Computed values

According to r2SCAN meta-GGA, Ga3AlN2Sb2 (space group Cmm2) has a mean atomic volume of 18.6 Å³/atom.
At the optB88-vdW level, Hf₂ZrSeTe₅ (space group P3m1) shows a mean atomic volume of 30.7 Å³/atom.
According to PET-MAD-S 1.6+D3(BJ) (machine-learned potential), ZnHg₃Se₄ (space group I4̄2m) has a mean atomic volume of 27.3 Å³/atom.
At the DFT (PBEsol) level, PbCdSn₂Se₄ (space group C2/m) ((010) plane strained biaxially by -1.5%) shows a mean atomic volume of 25.5 Å³/atom.
As measured, CoGa (Pm-3m) has a volume of 11.98 Å³/atom (diffraction). At the DFT (PBEsol) level, B2 CoGa shows a mean atomic volume of 11.5 Å³/atom.
At the DFT (PBEsol) level, Sn₂PbSi (space group I4̄2d) shows a mean atomic volume of 31.9 Å³/atom.
In experiments on ZnO (P63mc), the volume is 11.80 Å³/atom (diffraction). At the SevenNet-0 (machine-learned potential) level, ZnO (space group P3m1) shows a mean atomic volume of 12.4 Å³/atom.
Experimentally, unstrained Al4C3 (R-3m) has a volume of 11.42 Å³/atom (diffraction). At the DFT (PBEsol) level, rhombohedral Al₄C₃ ((101̄0) plane strained biaxially by -2%) shows a mean atomic volume of 11.1 Å³/atom.
According to r2SCAN meta-GGA, In2Al2P3As (space group Fmm2) has a mean atomic volume of 23.6 Å³/atom.
According to HSE06 hybrid DFT, CaHOF (space group R3m) ((0001) plane strained biaxially by +0.8%) has a mean atomic volume of 14.0 Å³/atom.
Experiment gives GeO2 (P42/mnm) a volume of 9.20 Å³/atom (diffraction). At the MS1 level, GeO₂ (space group Pa3̄) shows a mean atomic volume of 8.7 Å³/atom.
At the r²SCANh level, cubic antiperovskite Na₃SeH shows a mean atomic volume of 18.1 Å³/atom.
According to r2SCAN meta-GGA, Sc3Ru2Ni (space group P4/mmm) has a mean atomic volume of 16.1 Å³/atom.
According to PET-OMat-S (machine-learned potential), Pt₂Ni₂GeSi (space group P4mm) has a mean atomic volume of 13.4 Å³/atom.
According to r2SCAN meta-GGA, SrAgZnSi2 (space group I-4m2) has a mean atomic volume of 19.6 Å³/atom.
At the HISS level, BaMn₂Bi₂ (space group P3̄m1) (remark: not the ground state) shows a mean atomic volume of 33.5 Å³/atom.
At the MACE-MPA-0 (machine-learned potential) level, CaZrSb₂ (space group R3m) shows a mean atomic volume of 28.8 Å³/atom.
According to r²SCAN-L, YScIrZn (space group F-43m) has a mean atomic volume of 19.3 Å³/atom.
At the DFT (PBEsol) level, MgCd₂ZnO₄ (space group Pm) shows a mean atomic volume of 13.8 Å³/atom.
According to r2SCAN meta-GGA, WGeSi (space group P6̄2m) has a mean atomic volume of 15.2 Å³/atom.
Experimentally, LiAlGe (F-43m) has a volume of 17.81 Å³/atom (293 K, diffraction). According to DFT-LDA, half-Heusler LiAlGe has a mean atomic volume of 17.0 Å³/atom.
At the r2SCAN meta-GGA level, chalcopyrite MgSiAs₂ ((110) plane strained biaxially by -3%) shows a mean atomic volume of 22.6 Å³/atom.
At the r2SCAN meta-GGA level, InGaSSe₂ (space group Cc) ((010) plane strained biaxially by -1%) shows a mean atomic volume of 26.1 Å³/atom.
At the PET-OMat-S (machine-learned potential) level, Ga₅N₂P₂Sb (space group R3m) shows a mean atomic volume of 18.5 Å³/atom.